Computed values

* ordered Sc0.5Al0.5N (No. 26), [010] axis strained by +1.5%, remaining dimensions unchanged: HSE06 hybrid DFT calculated band gap 2.86 eV
* BaCuScTe3 (No. 63): r2SCAN-L calculated band gap 0.46 eV
* CuTiW (No. 129): DFT (PBEsol) density of states within about 0.2 eV of the Fermi level 0.522 states/eV per atom, shear modulus (Hill average) 90.63 GPa, Young's modulus (Hill average) 235.8 GPa, elastic constant C11 318.4 GPa, elastic constant C12 151.7 GPa, elastic constant C13 130.9 GPa
* L10 IrV: TPSS volume 13.7 Å³/atom; vs measured: volume 13.79 Å³/atom (diffraction)
* I3KRbTl (No. 15): optB86b-vdW (remark: doubtful) hole mass (harmonic mean over directions) 1.012 m_e
* Cd2SnGeN4 (I-4): DFT (PBEsol) bulk modulus 143 GPa
* ordered Mo0.5W0.5S3 (No. 12): DFT-LDA density of states within about 0.4 eV of the Fermi level 0.598 states/eV per atom, shear modulus (Hill average) 50.54 GPa, Young's modulus (Hill average) 129.1 GPa, highest zone-centre vibration of the computed cell 497.6 cm⁻¹, Poisson's ratio (Hill average) 0.277, longitudinal speed of sound in a polycrystal 5.500 km/s
* AgC2K (No. 123): HSE06 hybrid DFT lattice constant a 4.314 Å, lattice constant c 5.317 Å, density 2.869 g/cm³, mean distance to the nearest neighbour 1.906 Å, shortest distance from K to its first shell of neighbours 3.113 Å, longest distance from K to its first shell of neighbours 3.113 Å
* chalcopyrite zinc silicon nitride: RPA@r2SCAN formation energy -0.92 eV/atom
* CdMn3N (No. 221): DFT (PBEsol) (remark: not the ground state; without LO-TO splitting) highest zone-center phonon frequency 558 cm-1
* AlCsSSe (No. 40): DFT (PBEsol) bulk modulus 15 GPa
* zinc metagermanate (No. 155): r2SCAN meta-GGA (remark: without LO-TO splitting) highest zone-center phonon frequency 717 cm-1